DFT results

We ran DFT-r2SCAN on RbLiZnH4 (#11) and found that its average volume per atom is 14.2 Å³ per atom.
We ran DFT-r2SCAN on HgCo(SeCN)4 (#82) and found that its average volume per atom is 22.1 Å³ per atom. Measurements on HgCo(SeCN)4 (I-4) find a volume of 21.00 Å³/atom (213 K, diffraction).
We ran r²SCAN+rVV10 on Ba3Ag4Bi4 (#71) and found that its average volume per atom is 29.7 Å³ per atom.
We ran DFT-r2SCAN on CaLa3Zn2 (#26) and found that its average volume per atom is 29.8 Å³ per atom.